Calculated properties

SnSe (tin monoselenide) (I4/mmm, No. 139) by r2SCAN → energy of formation -0.39 eV/atom; vs experiment: SnSe (Pnma): formation enthalpy = -83.27 kJ/mol, or -0.4315 eV/atom (298 K, Knudsen effusion mass spectrometry)
CoGe$_3$Mn$_3$Ru (P6$_3$22, No. 182) by r2SCAN (remark: doubtful: it includes the strain energy of another functional's geometry) → energy of formation -0.16 eV/atom
MoNb$_2$Se$_6$ (C2/m, No. 12) by rVV10 → energy of formation -0.68 eV/atom
HfSSe (P2) by rev-vdW-DF2 (remark: doubtful: it relaxed to a cell whose proportions differ from the given one's by over 8%) → energy of formation -1.15 eV/atom
SbSeTeTl (R3m, No. 160) by MS2 (remark: doubtful: it includes the strain energy of another functional's geometry) → energy of formation -0.23 eV/atom
Ca2AlO4 (I4/mmm) by r2SCAN-L (remark: doubtful: it includes the strain energy of another functional's geometry) → energy of formation -2.92 eV/atom
CMoNNb (P3m1, No. 156) by PBEsol → energy of formation -0.54 eV/atom
MoSTe (P$\bar{6}$m2, No. 187) by rev-vdW-DF2 → energy of formation -0.57 eV/atom
AgAl$_4$CuNi$_6$ (I4/mmm, No. 139) by vdW-DF2 → energy of formation -0.40 eV/atom
C$_6$HfMo$_2$V$_4$Zr (Pm, No. 6) by PBEsol → energy of formation -0.44 eV/atom
CaCdO$_6$SeZn (R3, No. 146) by PBEsol → energy of formation -1.43 eV/atom
Sr2SOCl2 (C2) by rev-vdW-DF2 → energy of formation -2.29 eV/atom
F$_2$MnO$_2$Zn (Cmmm, No. 65) by MS-PBEl (remark: doubtful: it includes the strain energy of another functional's geometry) → energy of formation -1.69 eV/atom
Rb2BaZn2S4 (P-1), P-1 order with 50% unlike pairs by PBEsol → energy of formation -1.22 eV/atom
Br$_4$Cl$_2$InLu (C2, No. 5) by SevenNet-l3i5+D3(BJ) (machine-learned potential) → energy of formation -1.67 eV/atom
GeNbW (P4/nmm, No. 129) by PET-OMat-S (machine-learned potential) → energy of formation -0.13 eV/atom